r²SCAN predicts that Va_As (q = 0) (site 3 of 5) in Al6GaP2As5 (R3m) (42-atom simulation cell) has a computed gap between filled and empty levels of 0.111 eV.
mBEEF gives the (10-10) surface plane of InAu3Sc2 (P-3m1) (12.3 Å thick) a computed band gap of 0.00 eV.
HSE06 predicts that Zr_Sc (14-fold site) in ZnNiPt2Sc4 (R-3m) (substitution level 1/16) has a substitution energy of 0.56 eV.
r²SCAN gives Zn_Mg in Gd3MgO (R-3m) (substitution level 1/6) a substitution energy of -0.26 eV.
r²SCAN predicts that GaPtRh6 (C2/m) has a lattice constant a of 8.516 Å, a lattice constant b of 3.836 Å and a lattice constant c of 7.652 Å.
r²SCAN predicts that the (010) surface plane of K2RbCl3 (Immm) (9.5 Å thick) has an electron affinity of 0.79 eV.
BEEF-vdW gives Ru2NiCuLa2Ge4 (C222) a volume of 18.8 Å³/atom.
HSE06 gives a neutral Ti vacancy in Na2TiTeO6 (R3) (40-atom cell) a computed widest gap near the Fermi level of 1.471 eV, a computed gap between filled and empty levels of 0.382 eV, a net spin moment of the cell of 4 μB and a largest spin moment on one atom of 0.672 μB.
PBEsol gives the (010) surface plane of Sn2SrSe3 (Pmc2_1) (11.0 Å thick) a surface energy of 0.38 J/m2.
MACE-MPA-0 (machine-learned potential) gives InAlHf6P2 (Amm2) a bulk modulus of 110 GPa.
PBEsol gives GaNb2Ti2C3 (P6_3/mmc) a density of states within about 0.4 eV of the Fermi level of 0.449 states/eV per atom.
HISS predicts that K_Ca in ilmenite-type calcium stannate (substitution level 1/6) has a computed widest gap near the Fermi level of 4.385 eV, a computed gap between filled and empty levels of 0.641 eV, a net spin moment of the cell of 1 μB and a largest spin moment on one atom of 0.332 μB. As measured, undoped CaSnO3 (R-3) has a band gap of 4.4 eV (powder, optical absorption).
r²SCAN gives Zn substituting for Fe in Fe2AlGe (P4/mmm) (1 in 16) (remark: doubtful: the cells may be in different spin or electronic states, so their differences needn't come from the stated change) a lattice constant a of 4.059 Å, a lattice constant c of 2.909 Å, a mean distance from the doped site to its 8 nearest neighbours of 2.600 Å and a change in volume per atom of 5.373 %.
r2SCAN+rVV10 gives the (101) surface plane of Be2BaN2 (I4/mcm) (7.0 Å thick) a computed band gap of 1.72 eV.
r²SCAN gives Va_In (q = 0) in InHf3N (Cmcm) (30-atom simulation cell) a mean outward shift of the defect site's first shell of neighbours of -0.040 Å and a largest shift of a host atom of 0.091 Å.
SOGGA gives Pd_Ta in lanthanum tantalate (Cmc2_1) (Pd doping level: 25%) a net spin moment of the cell of 1 μB.